Task: estimate the r²SCAN result for WEuO4Cl in No. 12 (remark: the magnetic order is undecided).
Answer: net magnetic moment μ 0.9 μ_B/atom

Task: estimate the r²SCAN+U result for Ti2Ag3F14 in No. 1.
Answer: largest atomic magnetic moment 0.51 μ_B, saturation magnetic polarisation J_s 0.03 T and energetic preference for ferromagnetism over the lowest-lying alternative ordering -27 meV per magnetic atom

Task: estimate the r²SCAN result for Cu4RbSe3 in No. 123.
Answer: volume per atom 20 Å3/atom

Task: estimate the r²SCAN+U result for FeMnSiO4 in No. 46.
Answer: net magnetic moment μ 0.0 μ_B/atom

Q: What does r²SCAN give for BaBe2BO7P in No. 7 (non-spin-polarized)?
A: The crystal density is 3.93 g/cc and the cohesive energy is 6.19 eV per atom.

Task: estimate the r²SCAN result for CdGd2Se4 in No. 227.
Answer: ΔE_f -1.7 eV per atom

Task: estimate the PBEsol+DMFT at 600 K result for VSrHO2 in No. 123 (double counting: following, kelvin: 600).
Answer: magnetic-ion PDOS normalized to the total DOS at the poorer DMFT gap edge (0 when the gap is absent or determined by a wide band) 0.0 %

Q: What does r²SCAN give for MoMg3Li5O8F in No. 146?
A: The ΔE_f is -2.6 eV per atom.

Task: estimate the r²SCANh result for HfZnO3 in No. 161.
Answer: net magnetic moment μ 0.0 μ_B/atom

Task: estimate the GGA-PBE result for K2Ag2SnSe4 in P2/c.
Answer: ΔE_f -0.6 eV per atom

Q: What does r²SCAN give for ThAl2SrO6 in No. 123?
A: The volume per atom is 11 Å3/atom.

Task: estimate the r²SCAN+rVV10 result for Pa3O5Cl5 in Amm2.
Answer: crystal density 5.52 g/cc and cohesive energy 6.20 eV per atom

Task: estimate the r²SCAN+D4 result for zinc molybdate (ZnMoO4) in No. 148.
Answer: crystal density 4.58 g/cc and decomposition energy (negative if stable) 94 meV per atom
Measurements on ZnMoO4 (P-1) find a density of 4.34 g/cm³.

Q: What does optB86b-vdW give for lithium perrhenate (LiReO4) in No. 63?
A: The ΔE_f is -2.0 eV per atom.
Measurements on LiReO4 (phase not stated) find a formation enthalpy of -1060.4 kJ/mol (298.15 K).

Q: What does r²SCAN give for Ba3Si2B6O16 in No. 2?
A: The volume per atom is 12 Å3/atom.
In the lab, Ba3Si2B6O16 (P-1) shows a volume of 11.49 Å³/atom (298 K, diffraction).

Q: What does r²SCAN+rVV10 give for lead sesquioxide (Pb2O3) in No. 14?
A: The ΔE_f is -1.2 eV per atom.
As measured, Pb2O3 (P21/c) has a formation enthalpy of -491.7 kJ/mol (298 K).

Q: What does r²SCAN give for Cu3Ca2O4Cl2 in No. 139?
A: The largest atomic magnetic moment is 0.63 μ_B, the saturation magnetic polarisation J_s is 0.00 T and the energetic preference for ferromagnetism over the lowest-lying alternative ordering is -73 meV per magnetic atom.

Q: What does r²SCAN+rVV10 give for Sn2GaCuEu2 in No. 156?
A: The ΔE_f is -0.6 eV per atom.

Task: estimate the r²SCAN result for Os2SiB2 in No. 139.
Answer: volume per atom 11 Å3/atom

Task: estimate the r²SCAN result for ReOsO4 in No. 12.
Answer: ΔE_f -1.3 eV per atom

Q: What does r²SCAN+rVV10 give for BeK2P2 in No. 62?
A: The ΔE_f is -0.6 eV per atom.

Task: estimate the r²SCAN result for SnCuSc in No. 186.
Answer: ΔE_f -0.6 eV per atom

Task: estimate the r²SCAN+U result for perovskite CrInO3.
Answer: largest altermagnetic band splitting 0.09 eV, mean altermagnetic spin-splitting energy ⟨ΔE⟩ 0.017 eV and stabilization energy of the best altermagnetic state over the best non-altermagnetic state 3.1 meV per magnetic atom

Task: estimate the PBEsol, at 300 K with vibrations result for SrK2P4O12 in No. 82.
Answer: atomic volume at 300 K with phonon contributions (PBEsol) 15.31 Å3/atom
In the lab, it shows a volume of 14.83 Å³/atom (diffraction).